With r2SCAN meta-GGA, we obtain for Ba4N2HCl (space group R-3m) a frequency of the lowest Γ-point optical mode (negative values denote imaginary frequencies) of 25.62 1/cm, a one-third of the trace of the high-frequency dielectric tensor of 5.278 and an orientationally averaged refractive index in the long-wavelength limit of 2.297. With r2SCAN meta-GGA, we obtain for Al2SnSe (space group I-42d) (+3% biaxial strain in (110), no Poisson relaxation) a frequency of the lowest Γ-point optical mode (negative values denote imaginary frequencies) of 75.99 1/cm. With r2SCAN+D3(BJ), we obtain for Li2O (space group Fm-3m) (+4.5% shear strain between [001] and [110]) a frequency of the lowest Γ-point optical mode (negative values denote imaginary frequencies) of 447.1 1/cm, a one-third of the trace of the high-frequency dielectric tensor of 2.733 and an orientationally averaged refractive index in the long-wavelength limit of 1.653. Experimentally, unstrained Li2O (Fm-3m) has an electronic permittivity of 2.68 (infrared reflectivity). Experimentally, unstrained Li2O (antifluorite (C1), Fm-3m) has a refractive index of 1.644 (at 589 nm). With DFT (PBEsol), we obtain for Ga2Al2B3As7 (space group I-4m2) a frequency of the lowest Γ-point optical mode (negative values denote imaginary frequencies) of 53.29 1/cm. With PET-OMAD-S (machine-learned potential), we obtain for CaCu2O4 (space group Pmna) a frequency of the lowest Γ-point optical mode (negative values denote imaginary frequencies) of 92.92 1/cm, a mean κ_lat (T = 300 K) of 6.924 W/(m·K) and an isotopically pure lattice thermal conductivity κ_pure at 300 K, averaged over x, y and z of 6.988 W/(m·K). With r2SCAN+D3(BJ), we obtain for Hf2PtS5Se (space group P3m1) (+1% uniaxial deformation along [1-100]) a frequency of the lowest Γ-point optical mode (negative values denote imaginary frequencies) of 20.82 1/cm. With HSE06 hybrid DFT, we obtain for Ti2NiAg (space group P4mm) a frequency of the lowest Γ-point optical mode (negative values denote imaginary frequencies) of 136.2 1/cm. Calculations on In3Ga2AlAs6 (space group P3m1) with r2SCAN meta-GGA yield a frequency of the lowest Γ-point optical mode (negative values denote imaginary frequencies) of 32.15 1/cm, a mean κ_lat (T = 300 K) of 15.36 W/(m·K), a phonon thermal conductivity κ_ph in the plane normal to c at 300 K of 18.14 W/(m·K) and an isotopically pure lattice thermal conductivity κ_pure at 300 K, averaged over x, y and z of 15.46 W/(m·K). Calculations on CdAl4As4S (space group R3m) (+1% biaxial strain in (10-10), no Poisson relaxation) with DFT (PBEsol) yield a frequency of the lowest Γ-point optical mode (negative values denote imaginary frequencies) of 40.97 1/cm. Calculations on litharge (lead(II) oxide) with r2SCAN+rVV10 yield a frequency of the lowest Γ-point optical mode (negative values denote imaginary frequencies) of 86.02 1/cm. With PET-OMat-S (machine-learned potential), we obtain for Mg4ZnO5 (space group Immm) a frequency of the lowest Γ-point optical mode (negative values denote imaginary frequencies) of 130.1 1/cm, a mean κ_lat (T = 300 K) of 14.14 W/(m·K) and an isotopically pure lattice thermal conductivity κ_pure at 300 K, averaged over x, y and z of 14.61 W/(m·K). With MACE-MPA-0 (machine-learned potential), we obtain for ordered AlAs0.6Sb0.4 (space group R3m) a frequency of the lowest Γ-point optical mode (negative values denote imaginary frequencies) of 40.28 1/cm. Calculations on pyrite-type magnesium peroxide (ε_biax = -1.5% in the (001) plane) with r2SCAN meta-GGA yield a frequency of the lowest Γ-point optical mode (negative values denote imaginary frequencies) of 222.8 1/cm, a one-third of the trace of the high-frequency dielectric tensor of 2.853 and an orientationally averaged refractive index in the long-wavelength limit of 1.689. With DFT (PBEsol), we obtain for ordered Cd0.5Hg0.5S (space group R3m) a frequency of the lowest Γ-point optical mode (negative values denote imaginary frequencies) of 22.82 1/cm. Calculations on PdAg7 (space group Fm-3m) with HSE06 hybrid DFT yield a frequency of the lowest Γ-point optical mode (negative values denote imaginary frequencies) of 70.34 1/cm. With r2SCAN meta-GGA, we obtain for Cd3SnS3Te (space group R3m) a frequency of the lowest Γ-point optical mode (negative values denote imaginary frequencies) of 47.06 1/cm. Calculations on H4NiO2Br2 (space group C2/m) with r2SCAN meta-GGA yield a frequency of the lowest Γ-point optical mode (negative values denote imaginary frequencies) of -215.3 1/cm. Calculations on ordered MgSe0.2Te0.8 (space group I-4m2) (ε_biax = -2% in the (001) plane) with DFT (PBEsol) yield a frequency of the lowest Γ-point optical mode (negative values denote imaginary frequencies) of 35.28 1/cm, a one-third of the trace of the high-frequency dielectric tensor of 5.502, an orientationally averaged refractive index in the long-wavelength limit of 2.346 and a birefringence (n_e − n_o) of 0.011. With r2SCAN meta-GGA, we obtain for BeZn3Se2Te2 (space group Pmm2) (under an applied pressure of 3 GPa) a frequency of the lowest Γ-point optical mode (negative values denote imaginary frequencies) of 48.30 1/cm, a one-third of the trace of the high-frequency dielectric tensor of 6.954 and an orientationally averaged refractive index in the long-wavelength limit of 2.637. With PET-OMat-S (machine-learned potential), we obtain for Na2TlSbSe4 (space group I-42m) a frequency of the lowest Γ-point optical mode (negative values denote imaginary frequencies) of 17.23 1/cm. With HSE06 hybrid DFT, we obtain for SrCaCo4Ge4 (space group Cmmm) a frequency of the lowest Γ-point optical mode (negative values denote imaginary frequencies) of 118.4 1/cm. Calculations on RuSn2 (space group I4/mcm) (ε_biax = -2% in the (110) plane) with r2SCAN meta-GGA yield a frequency of the lowest Γ-point optical mode (negative values denote imaginary frequencies) of 47.60 1/cm. With SevenNet-l3i5 (machine-learned potential), we obtain for SnTl2Se2O8 (space group R-3m) a frequency of the lowest Γ-point optical mode (negative values denote imaginary frequencies) of -34.36 1/cm. Calculations on Cs2NaRhCl6 (space group P-3m1) with PET-OMAD-S (machine-learned potential) yield a frequency of the lowest Γ-point optical mode (negative values denote imaginary frequencies) of 45.37 1/cm. With DFT-LDA, we obtain for In2SbSe (space group P4/mmm) a frequency of the lowest Γ-point optical mode (negative values denote imaginary frequencies) of 23.86 1/cm. With r2SCAN meta-GGA, we obtain for KCdSbCl6 (space group P312) (-3% biaxial strain in the (0001) plane) a frequency of the lowest Γ-point optical mode (negative values denote imaginary frequencies) of 37.87 1/cm, a one-third of the trace of the high-frequency dielectric tensor of 3.073, an orientationally averaged refractive index in the long-wavelength limit of 1.753 and a birefringence (n_e − n_o) of -0.166. Calculations on fct CoPt with SevenNet-l3i5 (machine-learned potential) yield a frequency of the lowest Γ-point optical mode (negative values denote imaginary frequencies) of 133.2 1/cm. With MACE-MPA-0 (machine-learned potential), we obtain for Pb3CdSn2Se6 (space group Amm2) a frequency of the lowest Γ-point optical mode (negative values denote imaginary frequencies) of -44.60 1/cm. With MACE-MPA-0 (machine-learned potential), we obtain for Pb3Hg2S3Te2 (space group R3m) a frequency of the lowest Γ-point optical mode (negative values denote imaginary frequencies) of -37.28 1/cm. With r2SCAN meta-GGA, we obtain for Ba2CuO2F2 (space group I4/mmm) (sheared by +5.4% between the [110] and [001] axes) a frequency of the lowest Γ-point optical mode (negative values denote imaginary frequencies) of 83.31 1/cm. Calculations on SrPbSSe (space group R3m) with DFT (PBEsol) yield a frequency of the lowest Γ-point optical mode (negative values denote imaginary frequencies) of 58.84 1/cm, a one-third of the trace of the high-frequency dielectric tensor of 8.030, a mean κ_lat (T = 300 K) of 1.736 W/(m·K), a phonon thermal conductivity κ_ph in the plane normal to c at 300 K of 1.713 W/(m·K), a lattice thermal conductivity in the c direction at 300 K of 1.783 W/(m·K) and an isotopically pure lattice thermal conductivity κ_pure at 300 K, averaged over x, y and z of 1.743 W/(m·K). Calculations on SnTiS2Se2 (space group C2) with PET-OMAD-S (machine-learned potential) (remark: doubtful: it relaxed to a cell whose proportions differ from the given one's by over 8%) yield a frequency of the lowest Γ-point optical mode (negative values denote imaginary frequencies) of 29.43 1/cm.